Calculated properties

1. tetragonal Al2Se2Te in I41md, -4.5% axial strain along [100] at fixed cross-section: PBEsol (remark: without LO-TO splitting) highest-frequency Γ mode without LO–TO splitting 436 1/cm
2. orthorhombic ordered Ga0.25Al0.75P0.75Sb0.25 in Pmm2: r²SCAN+D4 mean atomic volume 22.2 A^3/atom
3. tetragonal CsNa2BN2 in I4/mmm: r2SCAN mean atomic volume 16.6 A^3/atom
4. cubic Sr2AuCu in Fm-3m: HSE06 bulk elastic modulus 31 GPa
5. tetragonal Au3AgZn2 in P4/mmm, constrained to the Au3AgCu2 lattice: HSE06 theoretical Eg 0.00 eV
6. tetragonal Sr4NiPtZn2N2 in I4/mmm: HSE06 longitudinal sound velocity vl (polycrystalline) 4.093 km/s, transverse elastic wave velocity in the polycrystal 2.197 km/s, elastic Debye temperature θD 261.1 K
7. trigonal In6PAs5 in P3m1: r2SCAN (remark: doubtful: the gap is so narrow that the bands may be inverted) conduction-band effective mass 0.02 m0
8. Ag2InGaBr4I4 in P1: r2SCAN hole eff. mass (directional harmonic avg.) 1.479 m0, highest phonon frequency at q = 0 for the cell used in the calculation 256.6 1/cm, mixing enthalpy with respect to P1 AgGaBr2I2 and P1 AgInBr2I2 0.730 meV/atom
9. tetragonal Na2CuTaS4 in I-42m: AM05 theoretical smallest direct gap 1.441 eV
10. K2Mg2AsP in P4mm, 1 + 1 superlattice: PBEsol ΔEf -0.67 eV atom⁻¹
11. InGaAl2N3As in Pm: r2SCAN mean atomic volume 14.3 A^3/atom
12. hexagonal MoRu2Ni in P-6m2, external pressure of 4.5 GPa: HSEsol density of electronic states g(E) within roughly 0.2 eV on either side of the Fermi level 0.882 states/eV per atom, average Fermi velocity 4.019 10⁵ m/s
13. tetragonal CaMg2Hg2 in I4/mmm: HSE06 density of electronic states g(E) within roughly 0.2 eV on either side of the Fermi level 0.475 states/eV per atom
14. tetragonal BaAg2Si2 in I4/mmm: PBEsol ΔEf -0.32 eV atom⁻¹
15. rhombohedral LiH in R3m, (0001) in-plane biaxial strain of -1.5%: rev-vdW-DF2 mean atomic volume 8.0 A^3/atom; vs measured: unstrained LiH (Fm-3m): volume 8.45 Å³/atom (diffraction)
16. γ-CuI in F-43m, external pressure of 0.5 GPa: LDA mean atomic volume 25.1 A^3/atom; vs measured: CuI (F-43m) at ambient pressure: volume 29.08 Å³/atom (diffraction)
17. hexagonal TaMoSi in P-62m: PET-OMAD-S (machine-learned potential) bulk elastic modulus 221 GPa
18. A15 V3Si in Pm-3n: HISS theoretical Eg 0.00 eV; vs measured: band gap 0 eV (a metal, no gap)
19. rhombohedral Sb6WO12 in R-3: r2SCAN (remark: doubtful: two programs disagree under PBEsol) a-axis lattice constant 10.84 Å, unit-cell edge length c 9.273 Å
20. hexagonal ordered Si0.5Ge0.5 in P-6m2, (0001) in-plane biaxial strain of +0.5%: HSE06 theoretical smallest direct gap 1.071 eV, E_strained − E_unstrained 0.644 meV/atom, average in-plane normal stress (+ tensile, − compressive) 1.083 GPa
21. trigonal SiBiSe3 in P-31m: PET-OMAD-S+D3(BJ) (machine-learned potential) elastic constant C44 14.65 GPa, Hill-averaged Poisson ratio 0.291
22. tetragonal ZnAt2 in I-42d: rev-vdW-DF2 ΔEf -0.61 eV atom⁻¹
23. BaCaAg2Te2F2 in P4mm, at 3 GPa: r2SCAN mean atomic volume 21.8 A^3/atom
24. CoPS in P213: PET-OMat-S (machine-learned potential) ΔEf -0.58 eV atom⁻¹
25. rutile SnO2 in P42/mnm: HSE06 mean atomic volume 12.0 A^3/atom; vs measured: volume 11.91 Å³/atom (diffraction)
26. tetragonal ordered Sc2Hf0.5Ti0.5In3 in I4/mmm, (001) in-plane biaxial strain of +2.25%: HSE06 (remark: doubtful) E_strained − E_unstrained 9.917 meV/atom, average in-plane normal stress (+ tensile, − compressive) 2.988 GPa
27. BeAg2SnSe4 in I-4: PBEsol elastic Debye temperature θD 210.1 K
28. monoclinic ordered Y2Hf0.5Zr0.5N3 in C2/m, (001)-plane biaxial strain: -3.6%, cell clamped out of plane: PBEsol (remark: without LO-TO splitting) highest-frequency Γ mode without LO–TO splitting 620 1/cm
29. NbW3Se7Te in P3m1: HSE06+D3(BJ) mean atomic volume 19.7 A^3/atom
30. orthorhombic Mg2Cd3ZnS6 in C222: r2SCAN lowest zone-centre optic mode frequency (negative when imaginary) 59.68 1/cm, direction-averaged lattice contribution to the thermal conductivity at 300 K 9.007 W/(m K), average lattice thermal conductivity of the isotopically pure crystal at 300 K 9.275 W/(m K)
31. MgAl in Pm-3m: r2SCAN ρ_calc 2.251 g/cm3, mean nearest-neighbour (NN) spacing 2.907 Å, a-axis lattice constant 3.357 Å, ⟨dNN⟩ (Mg site, 8-fold coordination) 2.907 Å
32. rhombohedral CdAlF6 in R-3: LDA (remark: doubtful: it includes the strain energy of another functional's geometry) ΔEf -2.67 eV atom⁻¹